Computed values

DFT (LDA) predicts that the (10-10) surface of 2H-CuGaO2 (P63/mmc) (7.6 Å film) has an electron affinity of 4.50 eV.
Measurements on ZnS (cubic, F-43m) find an electron affinity of 3.9 eV (298 K). hybrid DFT (HSE06) gives a (10-10) slab of wurtzite ZnS (P6_3mc, no. 186) (16.2 Å film) an electron affinity of 2.93 eV.
DFT-PBEsol gives neutral antisite selenium on the sulfur sublattice in a sheet of MoSSe (36-atom cell) (remark: doubtful) an electron affinity of 4.29 eV.
DFT (r2SCAN) gives a (110) slab of Si (C2/m, no. 12) (13.9 Å film, hydrogen-capped) an electron affinity of 3.59 eV.
PBEsol+D3(BJ) predicts that a (010) slab of Al2B2As3Sb (Cm, no. 8) (7.4 Å film) has an electron affinity of 4.40 eV.
As measured, WS2 (R3m) has an electron affinity of 3.62 eV (film, 1 layer, inverse photoemission with UPS). HSE06@PBE gives a sheet of WS2 (P63/mmc) (2 layers) an electron affinity of 3.59 eV.
DFT (r2SCAN) gives a (11-20) slab of Pb2TeS (R-3m, no. 166) (8.7 Å film) an electron affinity of 3.51 eV.
DFT-PBE gives a (100) slab of Al4GaAs5 (Imm2, no. 44) (4.0 Å film) an electron affinity of 3.66 eV.
DFT-PBE predicts that a (110) film of ScAlN2 (about 8 Å thick ({100} on the underlying cubic axes), with Y for the outermost Sc) has an electron affinity of 1.50 eV.
In experiments on the (110) surface of AlSb (F-43m), the electron affinity is 3.65 eV (single crystal, (110) face, photoelectric threshold minus gap). DFT (r2SCAN) predicts that a (110) slab of zinc blende AlSb (13.2 Å film) has an electron affinity of 4.13 eV.
PBE+D3(BJ) gives a (11-20) slab of Cd5S3Se2 (R3m, no. 160) (6.4 Å film) an electron affinity of 3.86 eV.
DFT-PBEsol gives the (001) surface of orthorhombic NaO4Cl (Cmcm) (3.6 Å film) an electron affinity of 1.91 eV.